CrVO4-type PVO4 (Cmcm) / r²SCAN (remark: not the ground state) / maximum spin magnetic moment on a single atom 1.644 μ_B; vs measured: ordered moment = 0.8 μB (for V, at 2 K, by neutron diffraction, on a powder)
Ni2O6SnZr (R3, no. 146) / r²SCAN (remark: not the ground state) / maximum spin magnetic moment on a single atom 1.676 μ_B
EuGa4 (I4/mmm, no. 139), (100) slab, 6.5 Å thick film / GGA-PBEsol / maximum spin magnetic moment on a single atom 6.841 μ_B
Ba2MnO6Zr (Fm-3m, no. 225) / WC (remark: not the ground state) / maximum spin magnetic moment on a single atom 2.511 μ_B
magnesium telluride (Imm2, no. 44), As substituting for Te (As_Te), 1-in-16 doping, with +0.5% equibiaxial strain parallel to (110) / SCAN / maximum spin magnetic moment on a single atom 0.285 μ_B
O6RuScSr2 (C2/m, no. 12) / r²SCAN (remark: not the ground state) / maximum spin magnetic moment on a single atom 1.766 μ_B; vs measured: O6RuScSr2 (P21/c): ordered moment = 1.97 μB (for Ru, 3 K, neutron powder diffraction)
CaIrO3 (Cmcm), (110) surface, 12.1 Å film / GAM (remark: doubtful) / maximum spin magnetic moment on a single atom 0.357 μ_B
Ta2VO6 (C2/m) / rSCAN / maximum spin magnetic moment on a single atom 2.647 μ_B
FeMnO8Ti3 (Cm, no. 8) / SOGGA (remark: not the ground state) / maximum spin magnetic moment on a single atom 4.383 μ_B
BiGdO2S (Cm, no. 8) / r²SCAN / maximum spin magnetic moment on a single atom 6.750 μ_B
F8Ni2SrZn (Cmmm, no. 65), (100) slab, 10.2 Å thick film / GGA-PBEsol / maximum spin magnetic moment on a single atom 1.674 μ_B
Cl4FK2V (P4/mmm, no. 123) / HSE / maximum spin magnetic moment on a single atom 1.884 μ_B
CeNaSe2 (R-3m, no. 166), (11-20) slab, 12.7 Å thick film / HSE / maximum spin magnetic moment on a single atom 0.987 μ_B
AgCu4F8 (C2/m, no. 12) / HSE / maximum spin magnetic moment on a single atom 0.689 μ_B
Ca2CoO6Te (P21/c, no. 14) / r²SCAN (remark: doubtful: the cell isn't fully relaxed) / maximum spin magnetic moment on a single atom 2.637 μ_B; vs measured: ordered moment = 2.37 μB (for Co, at 2.2 K, by neutron diffraction, on a powder)
KAgReBr6 (P312) / HSE / maximum spin magnetic moment on a single atom 2.629 μ_B